DFT results

Experiment gives Al2SiO5 (Pnma) a band gap of 9.1 eV (single crystal, XPS valence edge plus core-level electron energy loss onset). We ran HSE06@PBE on Al2SiO5 (space group No. 15) and found that its theoretical smallest direct gap is 7.938 eV.
When NbWS3Se (space group P3m1) (-1.6% biaxial strain in the (0001) plane) is calculated with PBE+D3(BJ), the unit cell dimension a is 3.203 angstrom, the c-axis length is 12.16 angstrom, the calculated density is 6.945 g/cm^3, the mean nearest-neighbor separation is 2.446 angstrom, the d_min(S–first shell) is 2.406 angstrom and the largest S–ligand distance in the first coordination shell is 2.446 angstrom.
When NbTi3Si4 (space group No. 6) is calculated with PET-OMAD-S (machine-learned potential), the K0 is 152 GPa.
We ran PBE+rVV10L on cubic PbHfO3 (remark: without LO-TO splitting) and found that its highest optical phonon frequency at Γ is 562 cm^-1.
When InGaNSb (space group No. 25) is calculated with DFT-PBE, the K0 is 66 GPa.
When GdCuGa2 (space group No. 65) is calculated with PET-OMat-S (machine-learned potential), the K0 is 77 GPa.
We ran LAK on CoPt3Al6 (space group P3m1) (+0.8% biaxial strain in the (0001) plane) and found that its theoretical bandgap is 0.00 eV.
We ran DFT-r2SCAN on PtCo3Ge2Si2 (space group No. 6) (at 3 GPa) and found that its volume per atom is 12.8 Å³ per atom.
We ran DFT-PBEsol on PtPdSi2 (space group No. 31) (-3% uniaxial strain along [100]) and found that its near-Fermi-level density of states (DOS, window half-width ≈ 0.2 eV) is 0.238 states/eV per atom, its E(ε) − E(0) is 5.529 meV per atom and its longitudinal stress in uniaxial tension (+) or compression (−) is -3.780 GPa.
We ran PET-OMat-S (machine-learned potential) on SrZrSi2 (space group No. 38) (+0.5% biaxial strain in the (001) plane) and found that its E(ε) − E(0) is 0.543 meV per atom and its average in-plane stress (tensile positive) is 0.760 GPa.
When geversite (PtSb2) is calculated with rSCAN, the near-Fermi-level density of states (DOS, window half-width ≈ 0.4 eV) is 0.137 states/eV per atom.
When BaSrHfSnO6 (space group F-43m) (+1.5% uniaxial strain along [110]) is calculated with DFT-PBEsol, the volume per atom is 13.9 Å³ per atom.